DFT results

Compound & Symmetry & System & Functional & Remark & Result & expt. \\
\hline
Na3FeO4 & I4/mmm & - & PBEsol & not the ground state & cell volume per atom 13.0 Å³/atom & - \\
Pd₃Co & P6₃/mmc, hexagonal & - & WC & - & DOS within ~0.2 eV of EF 1.409 states/eV per atom; DOS spin polarization near EF -72.64 %; maximum local spin moment 2.147 μB & Pd3Co (alloy, Fm-3m): ordered moment = 2 μB (for Co, neutron diffuse scattering) \\
CoPt₂Ni₅ & I4/mmm, tetragonal & - & EAM (force field) & - & bulk modulus B0 183 GPa & - \\
C₈H₁₈N₂Te₄ & C2/m, monoclinic & external pressure of 2 GPa & HSE06+D3(BJ) & without LO-TO splitting & maximum zone-center phonon frequency (no LO-TO splitting) 3175 cm-1 & - \\
Ta₂V₂NbCr₇Mo₄ & I4̄2m, tetragonal & - & SevenNet-l3i5 (machine-learned potential) & - & GH 42.69 GPa; VRH Young's modulus 120.8 GPa; elastic modulus C11 288.7 GPa; elastic modulus C12 208.7 GPa; elastic modulus C13 208.0 GPa; elastic modulus C33 295.6 GPa & - \\
C6H4BCl3N2Se & C2/m & at 3 GPa & HISS & doubtful & hole conductivity effective mass (directional harmonic mean) 1.623 m0 & - \\
TiVCSi & P3̄m1, trigonal & - & HSE06 & - & bulk modulus B0 207 GPa & - \\
BaAgGa₂ & Cmcm, orthorhombic & - & PET-OMAD-S (machine-learned potential) & - & lowest Γ-point phonon frequency excluding acoustic modes (imaginary reported as negative) 47.22 cm-1 & - \\
Pb4CdS3Se2 & R3m & - & PBEsol & - & hole conductivity effective mass (directional harmonic mean) 0.203 m0 & - \\
tetragonal molybdenum monoboride & - & external pressure of 2 GPa & HSE06 & - & DOS within ~0.2 eV of EF 0.268 states/eV per atom & - \\
SrLa2NbO6 & R-3 & - & r²SCAN & - & cell volume per atom 15.4 Å³/atom & - \\
SrTi3O7 & P21/m & +2% uniaxial strain along [100] & r²SCAN & - & cell volume per atom 12.3 Å³/atom & - \\